According to MS2, RuIr2 (Amm2) has a volume per atom of 13.8 Å^3/atom.
At the GGA-PBE level, half-Heusler HfPtSn (fixed TiPtSn cell) shows an electron effective mass m* of 0.74 m_e.
According to BLYP, YScInN3 (Imm2) has an electron effective mass m* of 0.44 m_e.
At the GGA-PBEsol level, TiNbNO<sub>3</sub> (No. 4) (fixed ZrNbNO<sub>3</sub> cell) (remark: doubtful) shows a hole effective mass m<sub>h</sub>* harmonically averaged over directions of 1.270 m_e.
According to GFN1-xTB (tight binding), ordered In<sub>0.25</sub>Ga<sub>0.5</sub>Al<sub>0.25</sub>P (No. 38) (biaxially strained by -1% in the (100) plane) has a strain energy E<sub>s</sub> of 1.949 meV atom⁻¹ and an average in-plane stress (σ<sub>xx</sub> + σ<sub>yy</sub>)/2 (tensile > 0) of -1.377 GPa.
At the PET-OMat-S (machine-learned potential) level, CoRuGeSi (No. 99) shows a softest optical mode frequency at q = 0 (negative if unstable) of 121.1 cm^-1.
According to PBE+D3(BJ), SnPtTe<sub>4</sub> (tin platinum telluride) (No. 10) has a DOS within ~0.2 eV of E<sub>F</sub> of 0.369 states/eV per atom.
At the PET-OMat-S (machine-learned potential) level, HfTi<sub>3</sub>CN<sub>3</sub> (No. 38) shows a volume per atom of 10.3 Å^3/atom.
According to GGA-PBEsol, Hf<sub>2</sub>ZrSn<sub>3</sub>N<sub>8</sub> (hafnium zirconium tin nitride) (No. 1) has a D<sub>calc</sub> of 7.140 g/cm^3, a ⟨d<sub>NN</sub>⟩ of 2.043 Å, a lattice parameter a of 6.507 Å, a unit-cell edge length b of 6.507 Å, a unit cell dimension c of 6.508 Å and a Sn-site bond length averaged over the 4 nearest neighbours of 2.057 Å.
At the LAK level, LaLuY<sub>2</sub>O<sub>6</sub> (lanthanum lutetium yttrium oxide) (No. 156) (biaxially strained by -2.25% in the (0001) plane) (remark: doubtful: it includes the strain energy of another functional's geometry) shows a strain energy E<sub>s</sub> of 17.29 meV atom⁻¹.
At the r²SCAN level, a 2D form of cobalt dichloride (uniaxial strain of +2% in the sheet plane, transverse to the shortest primitive vector, no Poisson relaxation) shows a conduction band minimum below the vacuum level of 5.44 eV.
At the GGA-PBE level, magnesium germanium nitride (No. 160) shows a computed min. direct gap of 0.495 eV. Measurements on MgGeN2 (Pna21) find a band gap of 4.28 eV (film, optical transmittance).
At the GGA-PBEsol level, ordered WReSe<sub>0.5</sub>Te<sub>3.5</sub> (No. 156) shows a magnetization M of 0.10 μ_B/atom.
At the PET-MAD-S 1.6 (machine-learned potential) level, ordered In<sub>0.5</sub>Ga<sub>0.25</sub>Al<sub>0.25</sub>Sb (No. 156) (biaxially strained by +1.2% in the (0001) plane) shows a volume per atom of 32.6 Å^3/atom.
According to MACE-MPA-0 (machine-learned potential), ordered Ta<sub>0.25</sub>Nb<sub>0.75</sub>S<sub>2</sub> (No. 10) (+1.5% (001) biaxial strain, out-of-plane dimension fixed) (remark: doubtful: it relaxed to a cell whose proportions differ from the given one's by over 8%) has a strain energy E<sub>s</sub> of 5.773 meV atom⁻¹ and an average in-plane stress (σ<sub>xx</sub> + σ<sub>yy</sub>)/2 (tensile > 0) of 2.910 GPa.
At the HSE level, scheelite-type silver pertechnetate (No. 88) shows a computed min. direct gap of 2.925 eV.